First-principles data

formula, space group, case, theory, remark, result, measured
TiMoN2, P-6m2, on the lattice of ZrMoN2, DFT (PBE), -, electronic DOS in a window of about ±0.2 eV centered on the Fermi energy 0.593 states/eV per atom; average Fermi velocity 1.965 10⁵ m/s, -
LaO, Fm-3m, on the lattice of SmO, r2SCAN meta-GGA, -, electronic DOS in a window of about ±0.2 eV centered on the Fermi energy 0.430 states/eV per atom; average Fermi velocity 7.948 10⁵ m/s, -
TiHfCN, "P4/mmm, No. 123", "+1.5% (001) biaxial strain, out-of-plane dimension fixed", DFT-LDA, -, electronic DOS in a window of about ±0.2 eV centered on the Fermi energy 0.287 states/eV per atom; average Fermi velocity 6.770 10⁵ m/s; E_strain 10.86 meV atom⁻¹; mean in-plane normal stress in the tension-positive convention 10.75 GPa, -
Ca2TiVO6, "P4/mmm, No. 123", -, DFT-LDA, doubtful, electronic DOS in a window of about ±0.2 eV centered on the Fermi energy 0.284 states/eV per atom, -
HfZrTiN3, Imm2, +1.6% uniaxial strain along [100], r2SCAN meta-GGA, -, electronic DOS in a window of about ±0.2 eV centered on the Fermi energy 0.387 states/eV per atom; E_strain 3.479 meV atom⁻¹; longitudinal stress in uniaxial tension (+) or compression (−) 6.227 GPa, -
ScAuGe, "P63mc, No. 186", +3% biaxial strain parallel to (11-20), SCAN, "doubtful: the average over energy may be far from the value at the Fermi level itself, and can even change the other way", electronic DOS in a window of about ±0.2 eV centered on the Fermi energy 0.364 states/eV per atom, -
B2 RuAl, -, -, r2SCAN meta-GGA, -, electronic DOS in a window of about ±0.2 eV centered on the Fermi energy 0.758 states/eV per atom; average Fermi velocity 5.803 10⁵ m/s; Hill-averaged shear modulus GH 118.2 GPa; Young's modulus (Voigt–Reuss–Hill average) 301.1 GPa; c11 348.7 GPa; c12 158.7 GPa, "shear modulus 106 GPa (polycrystal, experimental column of Table 8), Young's modulus 267 GPa (B2)"
gray antimony (Sb), -, uniaxial strain ∥ [11-20]: +0.5%, DFT (PBE), doubtful, electronic DOS in a window of about ±0.2 eV centered on the Fermi energy 0.063 states/eV per atom, -
L12 LaPd3, "Pm-3m, No. 221", -, DFT (PBE), doubtful, electronic DOS in a window of about ±0.2 eV centered on the Fermi energy 0.250 states/eV per atom; average Fermi velocity 7.238 10⁵ m/s, -
BaAs2, "P6/mmm, No. 191", -, DFT (PBE), -, electronic DOS in a window of about ±0.2 eV centered on the Fermi energy 0.480 states/eV per atom; average Fermi velocity 4.133 10⁵ m/s, -
ErYInCd, F-43m, -, r2SCAN meta-GGA, -, electronic DOS in a window of about ±0.2 eV centered on the Fermi energy 1.420 states/eV per atom; average Fermi velocity 1.870 10⁵ m/s; spin polarisation of the electronic states near the Fermi level -52.29 %; maximum site-projected spin moment 2.776 Bohr magnetons, -
YCd2Ge2, "P-3m1, No. 164", -, r2SCAN meta-GGA, -, electronic DOS in a window of about ±0.2 eV centered on the Fermi energy 0.339 states/eV per atom, -
Ta3Mo3C2N, "P3, No. 143", -, DFT (PBEsol), -, electronic DOS in a window of about ±0.2 eV centered on the Fermi energy 0.422 states/eV per atom, -
Ge7C, "P3m1, No. 156", -1.6% biaxial strain parallel to (0001), DFT (PBE), "doubtful: the k-mesh, or the interpolation on it, may be too coarse", electronic DOS in a window of about ±0.2 eV centered on the Fermi energy 0.094 states/eV per atom, -
PdNi3Si4, Pm, -, DFT (PBEsol), -, electronic DOS in a window of about ±0.2 eV centered on the Fermi energy 0.290 states/eV per atom, -
ordered Zr0.5Ti0.5Si, "Pmn21, No. 31", "-4.5% (001) biaxial strain, out-of-plane dimension fixed", DFT (PBE), -, electronic DOS in a window of about ±0.2 eV centered on the Fermi energy 0.307 states/eV per atom; E_strain 82.35 meV atom⁻¹; mean in-plane normal stress in the tension-positive convention -19.68 GPa, -
CuVSSe, "Pmm2, No. 25", +1% biaxial strain parallel to (001), DFT-LDA, -, electronic DOS in a window of about ±0.2 eV centered on the Fermi energy 0.439 states/eV per atom; average Fermi velocity 2.549 10⁵ m/s; spin polarisation of the electronic states near the Fermi level 99.16 %; maximum site-projected spin moment 2.210 Bohr magnetons; E_strain 0.887 meV atom⁻¹; mean in-plane normal stress in the tension-positive convention 0.749 GPa, -
Pt2NiCuAl5, P3m1, at 3 GPa, PW91, -, electronic DOS in a window of about ±0.2 eV centered on the Fermi energy 0.484 states/eV per atom, -
Pb2SiC, "Cm, No. 8", -, r2SCAN meta-GGA, -, electronic DOS in a window of about ±0.2 eV centered on the Fermi energy 0.359 states/eV per atom, -
B2 TaMo, -, "+1.5% (111) biaxial strain, out-of-plane dimension fixed", DFT (PBE), -, electronic DOS in a window of about ±0.2 eV centered on the Fermi energy 0.677 states/eV per atom; average Fermi velocity 7.058 10⁵ m/s; E_strain 11.04 meV atom⁻¹; mean in-plane normal stress in the tension-positive convention 6.939 GPa, -
ScTaCdAs, "Pmmn, No. 59", -, r2SCAN meta-GGA, -, electronic DOS in a window of about ±0.2 eV centered on the Fermi energy 0.559 states/eV per atom, -
2H-TaS2, -, -, optB88-vdW, -, electronic DOS in a window of about ±0.2 eV centered on the Fermi energy 0.765 states/eV per atom, -
ordered PbSi0.5Ge1.5, "P3m1, No. 156", +3% biaxial strain parallel to (0001), SCAN, -, electronic DOS in a window of about ±0.2 eV centered on the Fermi energy 0.170 states/eV per atom, -
NiAs-type PtSb, P63/mmc, started as P63/mmc, LAK, -, electronic DOS in a window of about ±0.2 eV centered on the Fermi energy 0.448 states/eV per atom; average Fermi velocity 7.897 10⁵ m/s, -
NiAgAl2, R3m, -1.5% biaxial strain in the (0001) plane, DFT (PBE), -, electronic DOS in a window of about ±0.2 eV centered on the Fermi energy 0.475 states/eV per atom; average Fermi velocity 5.289 10⁵ m/s; mean in-plane normal stress in the tension-positive convention -3.185 GPa, -
TiNbAlC, "P-6m2, No. 187", +1% biaxial strain parallel to (0001), DFT (PBEsol), -, electronic DOS in a window of about ±0.2 eV centered on the Fermi energy 0.361 states/eV per atom; E_strain 3.078 meV atom⁻¹; mean in-plane normal stress in the tension-positive convention 3.402 GPa, -
Mg2AgCd, "Fm-3m, No. 225", "ε = +2% along [111], all other strain components zero", DFT (PBEsol), -, electronic DOS in a window of about ±0.2 eV centered on the Fermi energy 0.280 states/eV per atom; average Fermi velocity 12.53 10⁵ m/s; E_strain 2.518 meV atom⁻¹; longitudinal stress in uniaxial tension (+) or compression (−) 2.368 GPa, -
TiNiCoAl, "P4mm, No. 99", -, DFT (PBE), -, electronic DOS in a window of about ±0.2 eV centered on the Fermi energy 0.800 states/eV per atom; average Fermi velocity 2.666 10⁵ m/s; spin polarisation of the electronic states near the Fermi level 8.28 %; maximum site-projected spin moment 0.714 Bohr magnetons; direction-averaged ωp 3.862 eV; intraband plasma energy for polarisation parallel to the basal plane 3.954 eV, -
Fe3CoMn3, "Cm, No. 8", -0.5% biaxial strain parallel to (100), DFT (PBE), doubtful, electronic DOS in a window of about ±0.2 eV centered on the Fermi energy 1.514 states/eV per atom, -
TaVSe5, I4mm, at 4.5 GPa, PW91, -, electronic DOS in a window of about ±0.2 eV centered on the Fermi energy 0.615 states/eV per atom; maximum site-projected spin moment 0.054 Bohr magnetons, -
NaLiFe2As2, P4mm, -, DFT (PBEsol), -, electronic DOS in a window of about ±0.2 eV centered on the Fermi energy 0.557 states/eV per atom, -
LiMgPdSn, "F-43m, No. 216", -, DFT (PBE), -, electronic DOS in a window of about ±0.2 eV centered on the Fermi energy 0.278 states/eV per atom; average Fermi velocity 9.583 10⁵ m/s; Hill-averaged shear modulus GH 37.82 GPa; Young's modulus (Voigt–Reuss–Hill average) 97.11 GPa; c11 97.79 GPa; c12 63.37 GPa, -